Computed values

Crystal, Symmetry, Case, Method, Remark, Result, experiment
MgTa₂O₆, Fddd, -, HSE06, -, theoretical VBM–CBM gap 4.90 eV, MgTa2O6 (P42/mnm): band gap 4.28 eV (absorption edge in optical transmission)
Dy₃Al₅O₁₂ garnet, -, -, r2SCAN, -, heat of formation -3.60 eV/atom, -
CuGeAsSe, R3m, -, r2SCAN, -, heat of formation -0.19 eV/atom, -
Ca₅Pd₂Ga, I4/mcm, -, r2SCAN, -, atomic volume 27.1 Å³/atom, -
ZrCuSiAs-type LaZnAsO, P4/nmm, -, r2SCAN, -, total magnetic moment per atom 0.00 μ_B/atom, -
KTi2NbN4, P21/m, (001) surface, r2SCAN, -, vacuum work function 2.66 eV, -
Mn₂Pd₃Pb, P4/nmm, -, r2SCAN, -, shear modulus G 28 GPa; Young's modulus 76 GPa, -
beta-Ga₂Se₃, -, -, HSE06, -, theoretical VBM–CBM gap 2.10 eV, "band gap 2.04 eV (β, 77 K, indirect, electroabsorption)"
Hf₂AuB₃, Cmcm, -, r2SCAN, -, bulk modulus K 225 GPa, -
Mn3Rh2Ir2, I4/mmm, -, r2SCAN, -, ρ 13.18 g cm⁻³; signed distance to the hull of all other phases (positive above) 17 meV per atom; cohesive energy (E_coh) 5.35 eV/atom; density of states at the Fermi energy 0.69 per eV per atom, -
CuMgTiNbO6, R-3, -, r2SCAN+U, -, heat of formation -2.70 eV/atom, -
BaNd₂Co₂Si₂, I4/mmm, -, r2SCAN+rVV10, 4f levels left out, theoretical VBM–CBM gap 0.00 eV, -
Mg5Pt6Tl, P4/mmm, -, PBEsol, -, shear modulus G 49 GPa; Young's modulus 130 GPa, -
Cr5S9, R-3m, -, r2SCAN, -, atomic volume 17.7 Å³/atom, -
LaPdGe2, Cmcm, -, r2SCAN, -, bulk modulus K 97 GPa, -
Zr₂O₃I₂, C2/m, -, HSE06, -, theoretical VBM–CBM gap 2.17 eV, -